Computed values

[HSE06] In3AsO4 (P63, hexagonal) (remark: without LO-TO splitting): ω_max(Γ) = 812 cm^-1
[r²SCAN] MgHg4STe4 (Imm2), -3% uniaxial strain along [001], other dimensions held (remark: without LO-TO splitting): ω_max(Γ) = 331 cm^-1
[r²SCAN] marcasite FeS2 (remark: without LO-TO splitting): ω_max(Γ) = 457 cm^-1 [experimental value: highest zone-centre phonon = 455 cm⁻¹ (Raman scattering)]
[PET-MAD-S 1.6 (machine-learned potential)] CdSe (Fm-3m, cubic), +2.4% biaxial strain in the (110) plane, other dimensions held (remark: without LO-TO splitting): ω_max(Γ) = 84 cm^-1 [experimental value: unstrained CdSe (wurtzite, P63mc): zone-centre TO phonon = 174 cm⁻¹ (E1, Raman)]